La2RuPd [P4/mmm, tetragonal] was studied in LDA, where its volume equals 21.9 Å³/atom.
Within PBEsol, ordered Mg0.5Zn0.5Se [R3m, rhombohedral] is found to have a hole mass (harmonic mean over directions) of 0.309 m_e, a shear modulus (Hill average) of 19.75 GPa, a Young's modulus (Hill average) of 52.95 GPa, an elastic constant C11 of 87.48 GPa and an elastic constant C12 of 40.88 GPa.
CuCNS [P63mc] (+0.5% biaxial strain in the (10-10) plane) was studied in MACE-MPA-0 (machine-learned potential), where its volume equals 18.0 Å³/atom. When unstrained CuCNS (Pbca) is measured, the volume is 16.53 Å³/atom (diffraction).
WSTe [P-3m1, trigonal] was studied in rev-vdW-DF2, where its computed smallest direct gap equals 1.487 eV.
Within r2SCAN, MgAg2SiS4 [I-42m, tetragonal] (at 2 GPa) is found to have a lowest optical phonon at the zone centre (negative if imaginary) of 47.26 cm⁻¹, a mean electronic relative permittivity of 5.338, a long-wavelength refractive index (mean over directions) of 2.310 and a birefringence (extraordinary less ordinary index) of 0.149.
GaAl2In2BAs6 [Cm] was studied in HSE06, where its hole mass (harmonic mean over directions) equals 0.185 m_e and its energy of mixing from GaAl4BAs6 and GaIn4BAs6 in the Cm structure equals -4.301 meV/atom.
Within GW (G0W0@r²SCAN), ScAl4Sb4P [I-4, tetragonal] is found to have a computed band gap of 2.09 eV.
Within PET-OMat-S (machine-learned potential), LaGaAl [Amm2, orthorhombic] is found to have a bulk modulus of 63 GPa.
CrCo5 [P-62m, hexagonal] (at the lattice parameters of CrIr5) was studied in PBEsol (remark: doubtful), where its mean distance to the nearest neighbour equals 2.629 Å and its mean distance from the Co site to its 12 nearest neighbours equals 2.675 Å.
chalcopyrite zinc tin arsenide [I-42d, tetragonal] (-0.8% uniaxial strain parallel to [001]) was studied in GW (G0W0@HSE06), where its computed smallest direct gap equals 0.757 eV. Experiment gives unstrained ZnSnAs2 (chalcopyrite, I-42d) a band gap of 0.73 eV (at Γ).
CaMgZn2Bi2N6 [P1, triclinic] was studied in LDA (remark: doubtful: it includes the strain energy of another functional's geometry), where its energy of mixing from CaMg3Bi2N6 and CaZn3Bi2N6 in the P1 structure equals -2.390 meV/atom.
HfAlC2 [P4/mmm, tetragonal] was studied in LDA, where its density of states within about 0.2 eV of the Fermi level equals 0.590 states/eV per atom, its mean Fermi velocity equals 4.441 10⁵ m/s, its shear modulus (Hill average) equals 119.0 GPa, its Young's modulus (Hill average) equals 302.8 GPa, its elastic constant C11 equals 405.3 GPa and its elastic constant C12 equals 161.0 GPa.
Rb2SCl4I2 [I4/mmm, tetragonal] was studied in r2SCAN, where its volume equals 32.2 Å³/atom.
Within PBEsol, Ag2ZnBr4 [I-4, tetragonal] (at the lattice parameters of Ag2ZnCl4) is found to have a computed smallest direct gap of 1.764 eV.
Within PBEsol, Pd7Cd [Fm-3m] (-1.2% uniaxial strain along [110]) is found to have a lowest optical phonon at the zone centre (negative if imaginary) of 94.99 cm⁻¹.
Within mBEEF, HfTiNbAu [P4mm] is found to have a formation energy of -0.34 eV/atom.